Simulation summary

With r2SCAN+rVV10, we obtain for ThCu5Sb3 in P21/m a mass density of 8.90 g/cc, a decomposition energy ΔEd (compound minus competing phases) of 44 meV atom⁻¹, a cohesive energy of 4.21 eV per atom and an electronic DOS g(EF) of 0.29 per eV per atom.
Calculations on SbAsTe2Se in R3m with r2SCAN+rVV10 yield a magnetic moment per atom of 0.00 μ_B/atom.
Calculations on Cd2Os2O7 in Fd-3m with hybrid DFT (HSE06) yield a calculated smallest direct gap of 1.66 eV and a mass density of 9.02 g/cc. Measurements on it find a smallest direct gap of 0.16 eV (pyrochlore, 0 K, optical conductivity).
With HSEsol, we obtain for Na4Li7Cu3SnTe9 in C222_1 an atomic volume of 24.1 Å³/atom.
With DFT (r2SCAN), we obtain for a (001)-oriented Mn4RuIr2Ga surface in I-4m2 a surface energy σ of 1.89 J/m^2.
Calculations on Zn2MoO5 in Immm with DFT (r2SCAN) yield a mass density of 5.04 g/cc, a decomposition energy ΔEd (compound minus competing phases) of 156 meV atom⁻¹ and a cohesive energy of 4.59 eV per atom.
Calculations on a (110)-oriented NiPd2Zn surface in Fm-3m with DFT (r2SCAN) yield a surface energy σ of 1.55 J/m^2.
With the relaxation of a second structure type (r2SCAN), we obtain for wurtzite AgBr in P6_3mc a DFT band gap in the rock-salt structure of 1.29 eV.